DFT results

formula; space group; case; method; result; measured
IrPtSi2Y; P4/nmm; Pt_Ir× defect, 40-atom cell; TASK; density of states within about 0.4 eV of the Fermi level 0.274 states/eV per atom; -
Ni3V2O8 (nickel orthovanadate); Cmce; -; AM05+U; largest spin moment on one atom 1.768 μB; ordered moment 2.4 μB (single crystal, for Ni, 0.1 K, single-crystal neutron diffraction)